Task: estimate the DFT (PBEsol) result for defect chalcopyrite HgGa2Se4 (space group I-4) (+2% uniaxial strain along [001]).
Answer: atomic volume 26 Å3/atom

Q: What does DFT (PBEsol) give for beta-PbO2 (space group P42/mnm)?
A: The atomic volume is 14 Å3/atom.
In the lab, it shows a volume of 13.88 Å³/atom (diffraction).

Task: estimate the DFT (r2SCAN) result for SnGeBi4Se8 (space group R3m).
Answer: atomic volume 32 Å3/atom

Task: estimate the MACE-MPA-0 (machine-learned potential) result for Ag5Pt4Ni (space group Pmmm).
Answer: atomic volume 16 Å3/atom

Task: estimate the DFT (PBEsol) result for Sc5MnPd4 (space group P4/mmm) (spins alternating (001) planes).
Answer: atomic volume 17 Å3/atom

Task: estimate the DFT (PBEsol) result for Ba₂ZrPbO₆ (space group #123).
Answer: atomic volume 15 Å3/atom

Task: estimate the hybrid DFT (HSE06) result for CsCuBr₃ (space group #139).
Answer: atomic volume 33 Å3/atom
Measurements on CsCuBr3 (C2221) find a volume of 30.98 Å³/atom (diffraction).

Q: What does MS0 give for La2Zr2S7 (space group Fd-3m)?
A: The atomic volume is 25 Å3/atom.